Computed values

With vdW-DF, we obtain for SiGe in Pmm2 an average volume per atom of 23 Å^3/atom.

Calculations on tetragonal ordered Ge0.1Si0.9 in I-4m2, No. 119 (ε_[100] = +0.8%, uniaxial) with DFT (PBEsol) yield an average volume per atom of 20 Å^3/atom.

With MS2, we obtain for monoclinic Sr2HfZrO6 in C2/m, No. 12 an average volume per atom of 14 Å^3/atom.

With DFT (PBEsol), we obtain for orthorhombic ordered NiGe0.5Si0.5 in Pmn21, No. 31 ((001) in-plane biaxial strain of +1%) an average volume per atom of 13 Å^3/atom.

Calculations on cubic K3LaCl6 in Fm-3m, No. 225 with SevenNet-0 (machine-learned potential) yield an average volume per atom of 38 Å^3/atom.

With PET-OMat-S (machine-learned potential), we obtain for tetragonal AgCuSn in I4mm, No. 107 (under 16 GPa pressure) an average volume per atom of 16 Å^3/atom.

With r2SCAN meta-GGA, we obtain for monoclinic Ag2CuSn in P21/m, No. 11 ((010) in-plane biaxial strain of -2.25%) an average volume per atom of 17 Å^3/atom.

With PET-OMAD-S (machine-learned potential), we obtain for ScInAlN3 in P-3m1 (P-3m1 order with 17% unlike pairs) an average volume per atom of 11 Å^3/atom.

Calculations on PtTe in P42/mmc with MACE-MPA-0 (machine-learned potential) yield an average volume per atom of 27 Å^3/atom. When PtTe (P63/mmc) is measured, the volume is 19.93 Å³/atom (diffraction).

Calculations on tetragonal HfNb2N3 in P4/mmm, No. 123 (under 3 GPa pressure) with r2SCAN meta-GGA yield an average volume per atom of 11 Å^3/atom.

With DFT (PBEsol), we obtain for tetragonal In4GaNAs4 in I-4m2, No. 119 an average volume per atom of 24 Å^3/atom.

With DFT (PBEsol), we obtain for orthorhombic GaScAl2O6 in Pmma, No. 51 (ordering with Pmma symmetry, 67% of pairs unlike) an average volume per atom of 9 Å^3/atom.